Calculated properties

monoclinic Re₂OF₈ (space group C2/m, no. 12)
functional: r2SCAN+rVV10
volume per atom: 14 A^3/atom

PbGa2Br4 (space group Cmmm)
functional: r2SCAN+rVV10
volume per atom: 33 A^3/atom

tetragonal Al₂BiP (space group I4̄2d, no. 122)
functional: r2SCAN+rVV10
volume per atom: 25 A^3/atom

cubic YbMgCd₂ (space group Fm3̄m, no. 225)
functional: r2SCAN
volume per atom: 23 A^3/atom

monoclinic Sr₂AgBi₂ (space group C2/m, no. 12)
functional: r2SCAN+rVV10
volume per atom: 32 A^3/atom

triclinic TlCuI₂Br₆ (space group P1̄, no. 2)
functional: r2SCAN+rVV10
volume per atom: 31 A^3/atom

cubic Ba₆NpO₈ (space group Fm3̄m, no. 225)
functional: r2SCAN
volume per atom: 22 A^3/atom

La3Au7Ga4 (space group C2/m)
functional: r2SCAN
volume per atom: 21 A^3/atom

orthorhombic U₂Mo (space group Fmmm, no. 69)
functional: r2SCAN
volume per atom: 19 A^3/atom

monoclinic K₂YUTe₄ (space group P2/m, no. 10)
functional: r2SCAN+rVV10
volume per atom: 36 A^3/atom

monoclinic La₄RhInGe₄ (space group C2/m, no. 12)
functional: r2SCAN
volume per atom: 25 A^3/atom

monoclinic SrY(BO₃)₂ (space group C2/c, no. 15)
functional: r2SCAN
volume per atom: 13 A^3/atom

tetragonal NbVMo₂ (space group P4/mmm, no. 123)
functional: r2SCAN
volume per atom: 16 A^3/atom

rhombohedral SrMgPd₄Sb₂ (space group R3̄m, no. 166)
functional: r2SCAN
volume per atom: 20 A^3/atom

orthorhombic Cs₂UBr₂F₄ (space group Immm, no. 71)
functional: r2SCAN+U
volume per atom: 30 A^3/atom

SrPd4Si2 (space group P42/mnm)
functional: r2SCAN
volume per atom: 17 A^3/atom

orthorhombic Ba₃Pd₃Ga₈ (space group Immm, no. 71)
functional: r2SCAN
volume per atom: 23 A^3/atom

Hg3PI3 (space group Pm)
functional: r2SCAN+rVV10
volume per atom: 34 A^3/atom

triclinic C₁₆H₁₄Cl₂N₄OZn (space group P1̄, no. 2)
functional: r2SCAN+rVV10
volume per atom: 11 A^3/atom

tetragonal LaCr₄N₄ (space group I4/m, no. 87)
functional: r2SCAN
volume per atom: 11 A^3/atom

tetragonal Ba₂HoUO₆ (space group I4/m, no. 87)
functional: r2SCAN+U
volume per atom: 16 A^3/atom

monoclinic RbTl₃Np₂Se₆ (space group C2/m, no. 12)
functional: r2SCAN+rVV10
volume per atom: 31 A^3/atom

hexagonal La₂Ni₃Si (space group P6₃/mmc, no. 194)
functional: r2SCAN
volume per atom: 17 A^3/atom

HT-TiPtGe (space group Pnma, no. 62)
functional: r2SCAN
volume per atom: 16 A^3/atom

CsCl-type LuPd (space group Pm3̄m, no. 221)
functional: r2SCAN
volume per atom: 20 A^3/atom
observed: volume = 19.91 Å³/atom (diffraction)

monoclinic CsAg₂I₂Br (space group P2₁/m, no. 11)
functional: r2SCAN+rVV10
volume per atom: 35 A^3/atom

C14H20Se4 (space group P21/c)
functional: r2SCAN+rVV10
volume per atom: 10 A^3/atom

orthorhombic ThSn₂ (space group Cmcm, no. 63)
functional: r2SCAN
volume per atom: 29 A^3/atom
observed: volume = 27.79 Å³/atom (diffraction)

monoclinic Ca₂CoNb₂O₈ (space group C2/c, no. 15)
functional: r2SCAN+U
volume per atom: 12 A^3/atom

tetragonal ZrMn₄Ni₁₅ (space group P4/mmm, no. 123)
functional: r2SCAN
volume per atom: 12 A^3/atom

cubic ZrMn (space group Fd3̄m, no. 227)
functional: r2SCAN
volume per atom: 19 A^3/atom

hexagonal Ba₃SnN (space group P6₃/mmc, no. 194)
functional: r2SCAN+rVV10
volume per atom: 34 A^3/atom